Computed values

* Cs<sub>2</sub>In<sub>2</sub>O<sub>3</sub>(O<sub>2</sub>) (space group #5): r2SCAN meta-GGA atomic volume 21.0 A^3/atom
* AgMnO<sub>4</sub> (space group #88): r2SCAN meta-GGA atomic volume 12.2 A^3/atom [observed: AgMnO4 (P21/c): volume = 13.95 Å³/atom (diffraction)]
* LiSc<sub>2</sub>Te<sub>4</sub> (space group #166): r²SCAN+rVV10 atomic volume 27.9 A^3/atom
* K<sub>2</sub>(NO<sub>2</sub>)Br (space group #61): r²SCAN+rVV10 atomic volume 23.3 A^3/atom